Simulation summary

TiWCN (space group R3m, no. 160)
functional: PET-MAD-S 1.6 (machine-learned potential)
average volume per atom: 10 A^3/atom

layered hexagonal AlN (space group P6<sub>3</sub>/mmc, no. 194), initial space group P63/mmc
functional: PBEsol
average volume per atom: 10 A^3/atom
lab value: AlN (P63mc): volume 10.43 Å³/atom (diffraction)

6H-SiC, initial space group P63mc
functional: PET-MAD-S 1.6+D3(BJ) (machine-learned potential)
average volume per atom: 10 A^3/atom
lab value: volume 10.36 Å³/atom (6-layer polytype, diffraction)

δ-NbN, at a pressure of 3 GPa
functional: r2SCAN
average volume per atom: 11 A^3/atom
lab value: NbN (Fm-3m) at ambient pressure: volume 10.50 Å³/atom (diffraction)

zinc-blende GaAs (space group F-43m, no. 216), +2% uniaxial strain parallel to [110]
functional: RPBE
average volume per atom: 25 A^3/atom
lab value: unstrained GaAs (F-43m): volume 22.59 Å³/atom (diffraction)

GeSc<sub>2</sub>Se<sub>2</sub>Te<sub>2</sub> (space group Imm2, no. 44), +0.5% uniaxial strain parallel to [010]
functional: PBEsol
average volume per atom: 25 A^3/atom

CdZnTe2 (space group P3m1)
functional: PET-MAD-S 1.6 (machine-learned potential)
average volume per atom: 32 A^3/atom

Ta<sub>2</sub>Se<sub>5</sub> (space group Pmmn, no. 59)
functional: PBEsol
average volume per atom: 31 A^3/atom

CrNiTi<sub>2</sub>O<sub>6</sub> (space group R3, no. 146)
functional: PET-OMat-S (machine-learned potential)
remark: not the ground state
average volume per atom: 11 A^3/atom

Ga<sub>3</sub>B<sub>2</sub>NP<sub>4</sub> (space group R3m, no. 160)
functional: r2SCAN
average volume per atom: 15 A^3/atom

BaTi2HfO6 (space group P4/mmm), at 16 GPa
functional: PBEsol
average volume per atom: 11 A^3/atom

ZrTaTi<sub>6</sub>Si<sub>8</sub> (space group Pmm2, no. 25)
functional: r2SCAN
average volume per atom: 15 A^3/atom

ScInN<sub>2</sub> (space group R-3m, no. 166), +1.5% uniaxial strain parallel to [1-100]
functional: PBEsol
average volume per atom: 12 A^3/atom

wurtzite ZnO (space group P6<sub>3</sub>mc, no. 186)
functional: PW91
average volume per atom: 12 A^3/atom
lab value: volume 11.80 Å³/atom (diffraction)

Al3AsSb2 (space group P3m1), -2% biaxial strain in the (10-10) plane
functional: PBEsol
average volume per atom: 26 A^3/atom

CdZnIn<sub>4</sub>O<sub>8</sub> (space group F-43m, no. 216), at a pressure of 20 GPa
functional: PBEsol
average volume per atom: 12 A^3/atom

KNbSe3 (space group R3m), at 1.5 GPa
functional: r2SCAN
average volume per atom: 27 A^3/atom

Mg<sub>8</sub>S<sub>7</sub>Se (space group P3m1, no. 156)
functional: PBEsol
average volume per atom: 23 A^3/atom

AgCuGa<sub>2</sub>Se<sub>4</sub> (space group I-4, no. 82)
functional: PBEsol
average volume per atom: 23 A^3/atom

Ga<sub>2</sub>NAs (space group Pmn2<sub>1</sub>, no. 31)
functional: MACE-MPA-0 (machine-learned potential)
average volume per atom: 17 A^3/atom

anatase-type ZrO<sub>2</sub>
functional: r2SCAN
average volume per atom: 14 A^3/atom
lab value: ZrO2 (P21/c): volume 11.73 Å³/atom (298 K, diffraction)

In<sub>4</sub>PAs<sub>3</sub> (space group R3m, no. 160)
functional: LAK
average volume per atom: 29 A^3/atom

K<sub>2</sub>TaBiO<sub>6</sub> (space group P4/mmm, no. 123), at a pressure of 4 GPa
functional: WC
average volume per atom: 14 A^3/atom

Bi<sub>4</sub>O<sub>4</sub>SeTe (space group C2/m, no. 12), -1.5% uniaxial strain parallel to [001]
functional: PBE
average volume per atom: 20 A^3/atom